Computed values

At the PBE+D3(BJ) level, Sn₄SSe₅Te₂ (#156) (+3% biaxial strain in the (0001) plane) shows a unit-cell parameter a of 3.978 Å, a unit-cell parameter c of 23.41 Å, a ρ of 5.989 g/cm3, a mean nearest-neighbor separation of 2.788 Å, a shortest Te–neighbor distance in the first coordination shell of 2.928 Å and a first-shell Te bond distance (max.) of 2.939 Å. At the DFT (PBE) level, Ni₃Cu₅ (#10) shows a unit-cell parameter a of 4.392 Å, a cell parameter along the b axis of 2.529 Å, a unit-cell parameter c of 8.406 Å, a ρ of 8.917 g/cm3, a mean nearest-neighbor separation of 2.518 Å and a lattice parameter β (conventional cell) of 100.0 deg. According to PBE+D3(BJ), Ti₂P₂As₃I₃ (#8) has a unit-cell parameter a of 6.901 Å, a cell parameter along the b axis of 11.10 Å, a unit-cell parameter c of 6.642 Å, a ρ of 5.215 g/cm3, a mean nearest-neighbor separation of 2.443 Å and a lattice parameter β (conventional cell) of 107.3 deg. At the DFT (PBE) level, Mn₂OSe (#187) (at 6 GPa) (remark: doubtful) shows a unit-cell parameter a of 3.634 Å, a unit-cell parameter c of 17.02 Å, a ρ of 5.241 g/cm3, a mean nearest-neighbor separation of 2.192 Å and an average distance from the Mn site to its first coordination shell of 2.245 Å. At the r2SCAN meta-GGA level, příbramite (CuSbSe₂) shows a unit-cell parameter a of 6.392 Å, a cell parameter along the b axis of 3.993 Å, a unit-cell parameter c of 15.05 Å, a ρ of 5.936 g/cm3, a mean nearest-neighbor separation of 2.451 Å and a shortest Cu–neighbor distance in the first coordination shell of 2.396 Å. When SrTiO3 (Pm-3m) is measured, a = 3.905 Å (perovskite, 298 K, cubic or pseudocubic cell) and the density is 5.1 g/cm³ (synthetic, specific gravity). According to r2SCAN meta-GGA, cubic SrTiO₃ has a unit-cell parameter a of 3.907 Å, a ρ of 5.109 g/cm3, a mean nearest-neighbor separation of 2.115 Å, a shortest Sr–neighbor distance in the first coordination shell of 2.763 Å and a first-shell Sr bond distance (max.) of 2.763 Å. Measurements on unstrained Sc2O3 (Ia-3) find a density of 3.86 g/cm³ (calculated theoretical (pore-free) density). According to DFT (PBEsol), Sc₂O₃ (#160) (+1% uniaxial strain along [1-100]) has a unit-cell parameter a of 3.407 Å, a unit-cell parameter c of 18.19 Å, a ρ of 3.787 g/cm3, a mean nearest-neighbor separation of 2.042 Å, a shortest Sc–neighbor distance in the first coordination shell of 1.969 Å and a first-shell Sc bond distance (max.) of 2.273 Å. At the DFT (PBEsol) level, Co₁₅Al₄ (#123) (-1% biaxial strain in the (001) plane) shows a unit-cell parameter a of 3.510 Å, a unit-cell parameter c of 17.27 Å, a ρ of 7.743 g/cm3, a mean nearest-neighbor separation of 2.436 Å, a shortest Al–neighbor distance in the first coordination shell of 2.482 Å and a first-shell Al bond distance (max.) of 2.516 Å. According to PBE+D3(BJ), Bi₃SbSe₃Te₃ (#6) has a unit-cell parameter a of 7.348 Å, a cell parameter along the b axis of 4.243 Å, a unit-cell parameter c of 10.03 Å, a ρ of 7.488 g/cm3, a mean nearest-neighbor separation of 2.919 Å and a lattice parameter β (conventional cell) of 104.0 deg. When C (R-3m) is measured, a = 2.46, c = 10.06 Å (graphite, rhombohedral). When C (phase not stated) is measured, the density is 2.25 g/cm³ (black form). According to rev-vdW-DF2, rhombohedral graphite (C) has a unit-cell parameter a of 2.466 Å, a unit-cell parameter c of 9.944 Å, a ρ of 2.286 g/cm3 and a mean nearest-neighbor separation of 1.424 Å. According to DFT (PBEsol), HgZnPI (#25) (+2% biaxial strain in the (001) plane) has a unit-cell parameter a of 4.193 Å, a cell parameter along the b axis of 4.516 Å, a unit-cell parameter c of 6.032 Å, a ρ of 6.162 g/cm3, a mean nearest-neighbor separation of 2.482 Å and a shortest Zn–neighbor distance in the first coordination shell of 2.338 Å. According to DFT (PBE), WMoN₂ (#51) (-1.2% biaxial strain in the (010) plane) has a unit-cell parameter a of 5.675 Å, a cell parameter along the b axis of 2.886 Å, a unit-cell parameter c of 4.891 Å, a ρ of 12.76 g/cm3, a mean nearest-neighbor separation of 2.167 Å and a shortest Mo–neighbor distance in the first coordination shell of 2.184 Å. According to DFT (PBEsol), Fe₃CoNi (#42) (-2.4% biaxial strain in the (100) plane) has a unit-cell parameter a of 2.961 Å, a cell parameter along the b axis of 3.834 Å, a unit-cell parameter c of 19.08 Å, a ρ of 8.745 g/cm3, a mean nearest-neighbor separation of 2.404 Å and a shortest Co–neighbor distance in the first coordination shell of 2.415 Å. According to DFT (PBE), ScIn2AlO6 (Cm) has a unit-cell parameter a of 13.11 Å, a cell parameter along the b axis of 3.272 Å, a unit-cell parameter c of 6.249 Å, a ρ of 5.042 g/cm3, a mean nearest-neighbor separation of 1.957 Å and a lattice parameter β (conventional cell) of 102.4 deg. According to DFT (PBE), Ca₅Fe₂Ge₂ (#55) has a unit-cell parameter a of 7.281 Å, a cell parameter along the b axis of 14.61 Å and a unit-cell parameter c of 4.184 Å. According to DFT (PBEsol), Ti₃VC₂N₂ (#8) has a unit-cell parameter a of 9.902 Å, a cell parameter along the b axis of 2.972 Å, a unit-cell parameter c of 5.146 Å, a ρ of 5.489 g/cm3, a mean nearest-neighbor separation of 2.078 Å and a lattice parameter β (conventional cell) of 99.90 deg. As measured, PtAs2 (Pa-3) has a = 5.957 Å (pyrite) and a density of 10.602 g/cm³. According to DFT (PBE), sperrylite (PtAs₂) has a unit-cell parameter a of 6.059 Å, a ρ of 10.30 g/cm3 and a mean nearest-neighbor separation of 2.476 Å. At the r2SCAN meta-GGA level, HgZnS₂ (#186) (at 4.5 GPa) shows a unit-cell parameter a of 3.880 Å, a unit-cell parameter c of 26.16 Å, a ρ of 6.427 g/cm3, a mean nearest-neighbor separation of 2.340 Å, a shortest S–neighbor distance in the first coordination shell of 2.272 Å and a first-shell S bond distance (max.) of 2.504 Å. According to DFT (PBEsol), MnFe2Co4Ni5 (Pmmm) has a unit-cell parameter a of 3.494 Å, a cell parameter along the b axis of 3.496 Å, a unit-cell parameter c of 10.38 Å, a ρ of 9.117 g/cm3 and a mean nearest-neighbor separation of 2.450 Å. According to DFT (PBEsol), CoAg₂Cu₂ (#160) (+1% biaxial strain in the (0001) plane) has a unit-cell parameter a of 2.711 Å, a unit-cell parameter c of 32.08 Å, a ρ of 9.801 g/cm3, a mean nearest-neighbor separation of 2.602 Å, a shortest Cu–neighbor distance in the first coordination shell of 2.471 Å and a first-shell Cu bond distance (max.) of 2.711 Å. At the DFT (PBEsol) level, Cu₂CoPtAl₄ (#65) shows a unit-cell parameter a of 5.890 Å, a cell parameter along the b axis of 11.78 Å, a unit-cell parameter c of 2.964 Å, a ρ of 7.896 g/cm3, a mean nearest-neighbor separation of 2.521 Å and a shortest Pt–neighbor distance in the first coordination shell of 2.605 Å. According to DFT (PBEsol), Na₃Bi₂ (#15) has a unit-cell parameter a of 8.498 Å, a cell parameter along the b axis of 8.842 Å, a unit-cell parameter c of 8.165 Å, a ρ of 5.415 g/cm3, a mean nearest-neighbor separation of 3.180 Å and a lattice parameter β (conventional cell) of 103.2 deg. According to DFT (PBE), SnPbGeSi₃N₈ (#6) has a unit-cell parameter a of 7.985 Å, a cell parameter along the b axis of 3.129 Å, a unit-cell parameter c of 8.118 Å, a ρ of 5.467 g/cm3, a mean nearest-neighbor separation of 1.812 Å and a lattice parameter β (conventional cell) of 117.0 deg. Experiment gives In2Ge2O7 (C2/m) a = 6.647, b = 8.773, c = 4.918 Å (300 K, X-ray diffraction, on the paper's own axes). According to DFT (PBE), thortveitite-type In₂Ge₂O₇ (#12) (-1.6% uniaxial strain along [100]) has a unit-cell parameter a of 6.648 Å, a cell parameter along the b axis of 9.016 Å, a unit-cell parameter c of 5.023 Å, a ρ of 5.496 g/cm3, a mean nearest-neighbor separation of 1.837 Å and a shortest In–neighbor distance in the first coordination shell of 2.143 Å.